First-principles data

dimorphite (tetraarsenic trisulfide) by r²SCAN+rVV10 → K$_0$ 11 GPa; vs observed: bulk modulus = 17 GPa (dimorphite, static compression)
Mg4FeO5 [P21/m] by r²SCAN+U → K$_0$ 139 GPa; vs observed: Mg0.8Fe0.2O (alloy, rock-salt, Fm-3m): bulk modulus = 158 GPa (300 K, isothermal, second-order Birch-Murnaghan fit, X-ray diffraction)
Hg$_2$AsF$_6$ [P321] by r²SCAN+rVV10 → K$_0$ 21 GPa
Sc$_8$O$_7$N [R$\bar{3}$m] by r²SCAN → K$_0$ 193 GPa
GaFe$_7$ [Im$\bar{3}$m] by r²SCAN → K$_0$ 174 GPa
PdMgSr$_4$ [F$\bar{4}$3m] by r²SCAN → K$_0$ 22 GPa
Ba$_4$LiGe$_2$ON$_5$ [P$\bar{1}$] by r²SCAN → K$_0$ 70 GPa
cadmium aluminum oxide [Pnma] by r²SCAN → K$_0$ 219 GPa
diarsenic tritelluride [P2$_1$/c] by r²SCAN+rVV10 → K$_0$ 19 GPa; vs observed: As2Te3 (C2/m): bulk modulus = 24 GPa (powder, high-pressure X-ray diffraction)
Al$_2$RuTc$_4$Mo$_5$W$_2$ [P4/mmm] by PBEsol → K$_0$ 269 GPa
BeBON [R3m] by r²SCAN → K$_0$ 299 GPa
ZnIr$_2$Fe$_2$Ti$_2$Si [R$\bar{3}$m] by PBEsol → K$_0$ 246 GPa
B2 MnNi [Pm-3m] by r²SCAN → K$_0$ 152 GPa
W3Be4C5 [P-6m2] by r²SCAN → K$_0$ 313 GPa
CeBiNTe2 [P4/nmm] by r²SCAN → K$_0$ 45 GPa
Heusler MnRu$_2$Ge by r²SCAN → K$_0$ 237 GPa
TiAlB$_2$O$_6$ [C2/c] by r²SCAN+U → K$_0$ 228 GPa
ScV$_2$MoC$_3$H [R3m] by r²SCAN → K$_0$ 250 GPa
Sn$_3$Rh [Cmce] by r²SCAN → K$_0$ 87 GPa
NbHf [Imma] by r²SCAN → K$_0$ 127 GPa
SrFe2O4 [Pca21] by r²SCAN → K$_0$ 68 GPa
NiKCs$_4$O$_4$ [Pbca] by r²SCAN+U → K$_0$ 23 GPa
InCd$_2$NaS$_4$ [I$\bar{4}$2m] by r²SCAN → K$_0$ 49 GPa
Sr$_4$LiB$_3$P$_6$ [Im$\bar{3}$m] by r²SCAN → K$_0$ 39 GPa
GaHg$_2$AgTe$_4$ [Pmn2$_1$] by r²SCAN+rVV10 → K$_0$ 45 GPa
Li2CuO3 [C2/m] by r²SCAN → K$_0$ 115 GPa
Ga$_3$Ir$_3$NbTa$_2$Li$_3$ [P3m1] by r²SCAN → K$_0$ 190 GPa
ordered SiAs$_{0.5}$P$_{0.5}$ [R3m] by r²SCAN+rVV10 → K$_0$ 40 GPa
Ni2Cr2Ge2O9 [P-3c1] by r²SCAN+U → K$_0$ 216 GPa
VAlTe$_2$O$_8$ [P2$_1$/c] by r²SCAN+D4 → K$_0$ 52 GPa
Ta7Sb [F4132] by r²SCAN → K$_0$ 194 GPa
NbScB$_4$ [Immm] by r²SCAN → K$_0$ 249 GPa